DFT results

Within r2SCAN meta-GGA, Na6AuSc5O12 [P-1] is found to have a crystal density of 4.36 g/cm³ and an energy above the convex hull of competing phases of 45 meV atom⁻¹.
GaAs with 35% AlAs, doped with 10^19 cm⁻³ Be, grown at 875 °C with anion share 0.6 was studied in VASP (PBEsol with hybrid band edges) (remark: in holes, at the solubility limit), where its log10 of the doping limit in cm⁻³ equals 19.55.
Within DFT (PBE), the (110) surface of Th4Sn3 [I-43d] is found to have an E_surf of 1.17 J/m^2.
Within HSE06 hybrid DFT, Cd3GeO5 [P4/nmm] is found to have a theoretical minimum vertical gap between the valence and conduction bands of 1.98 eV.
Within r2SCAN+rVV10, CsHf3ZrN5 [Pm] (no spin) is found to have a crystal density of 7.57 g/cm³, a cohesion energy of 6.80 eV per atom and a density of states at the Fermi level of 0.17 per eV per atom.
Experiment gives MoGe2 (Pnma) a volume of 15.65 Å³/atom (diffraction). Within DFT (PBE), beta-molybdenum digermanide is found to have an average volume per atom of 15.4 Å3/atom.
TlAg6Te4 [I4/mmm] was studied in r2SCAN+rVV10, where its magnetization M equals 0.00 Bohr magnetons per atom.
TlZnAsS3 [Cmce] (start: r²SCAN) was studied in G₀W₀@r2SCAN, where its lowest direct r2SCAN+G0W0 bandgap equals 2.95 eV and its smallest vertical gap minus band gap by single-shot GW on r2SCAN orbitals equals 0.03 eV.
Within VASP (PBEsol with hybrid band edges), GeO2 doped to 10^18 cm⁻³ with aluminum and grown at 1000 °C in 10^0 bar of hydrogen with the anion chemical potential a fraction 0.75 of the way from the anion-poor to the anion-rich limit (remark: hydrogen from H2 or its compound with the anion, whichever gives it the lower chemical potential) is found to have an acceptor energy level of 0.313 eV.
uranium tetraaluminide (UAl4) [Imma] was studied in r2SCAN meta-GGA, where its average volume per atom equals 19.0 Å3/atom.
LaMgGeSb [P4/nmm] was studied in r2SCAN+rVV10, where its magnetization M equals 0.00 Bohr magnetons per atom.
Ba3MgSe2S3 [P6_3/mcm] was studied in r2SCAN+rVV10, where its crystal density equals 4.84 g/cm³, its cohesion energy equals 4.53 eV per atom and its density of states at the Fermi level equals 0.201 per eV per atom.
Within our DFT code (PBEsol), GaAs: GaAs with 1 B and 2 H added, and 1 Ga removed, in charge state −2, structure 2fd224 is found to have a total energy change from the initial state of -0.76 eV.
Within r2SCAN meta-GGA, Ge: germanium with 1 B and 1 N added, and 3 Ge removed, in charge state −1, structure 1dbf1c is found to have a total energy change from the initial state of -0.85 eV.
ThSiSe [Imm2] was studied in HSE06 hybrid DFT, where its formation energy from the elements equals -1.38 eV per atom.
Within r2SCAN+rVV10, averaged at 300 K, lead metastannate (PbSnO3) [R-3] is found to have an average effective mass of holes of 1.33 m₀.
CsCuZrBr6 [P1] was studied in r2SCAN+rVV10, where its magnetization M equals 0.00 Bohr magnetons per atom.
Interstitial H in PbI2 [R3m] was studied in the study of a defect (r2SCAN+rVV10, against HSE06's band edges), where its defect formation energy for a midgap Fermi level, minimized over the allowed atomic chemical potentials equals 1.10 eV.
Within r2SCAN meta-GGA, TaO(AsO4) [Pnma] is found to have an average volume per atom of 15.8 Å3/atom.
the H3C–Si(μ-O)Si(O)(O)–NH2 dimer subjected to +0.5% strain was studied in DFT (PBE), where its strain and steric energy equals 0.50 eV per dimer and its ionisation potential equals 3.89 eV.
Within r2SCAN meta-GGA, the (10-12) surface of La3CuGaS7 [P63] is found to have an E_surf of 0.60 J/m^2.
the CHI2(CN) system was studied in VASP (vdW-DF2), where its lattice energy of the crystal (U_L) equals 83.5 kJ/mol and its molar volume equals 90.2 cm³/mol.
Within DFT (PBE), the (110) surface of YPd2In [Fm-3m] is found to have an E_surf of 0.98 J/m^2.
Within r2SCAN+rVV10, a (110)-oriented surface of strontium imide (SrNH) [Pnma] is found to have an E_surf of 0.60 J/m^2.
Hf12Ti9Mo4Sn15 [P6_3/mcm] was studied in DFT-LDA, where its average volume per atom equals 19.0 Å3/atom.
lanthanum indate (LaInO3) [Imma] was studied in r2SCAN meta-GGA, where its shear modulus equals 55.3 GPa and its E-modulus equals 148 GPa.
the TiN electrode on the HfO2/SiO2 bilayer (1.8 nm/0.7 nm) with 1 aluminum and 2 zirconium atoms at the cap plane, 3 O-plane and 4 contact-plane sites unoccupied, and 2 oxygen atom(s) at the second plane was studied in our DFT code (PBE), where its V_GS(th) equals -0.139 V, its log10 of the gate leakage J_leak equals -2.03 A/cm², its effective WF equals 4.07 eV and its ideal work of separation equals 7.62 J/m^2.
CsThRu4As4 [P4/mmm] was studied in DFT (PBE), where its crystal density equals 8.10 g/cm³, its cohesion energy equals 5.11 eV per atom and its density of states at the Fermi level equals 0.71 per eV per atom.
Within r2SCAN meta-GGA, V4ZnGe3 [I4/mcm] is found to have an average volume per atom of 14.2 Å3/atom.
ZrGeTe [I4/mmm] was studied in r2SCAN meta-GGA, where its magnetization M equals 0.00 Bohr magnetons per atom.
Within HSE06 hybrid DFT, InSnAsO6 [P312] is found to have a theoretical band-gap energy of 3.17 eV.
Ge, doped with 10^19.75 cm⁻³ Ga, grown at 850 °C was studied in VASP (PBEsol with hybrid band edges) (remark: in holes, at the solubility limit), where its log10 of the doping limit in cm⁻³ equals 20.63.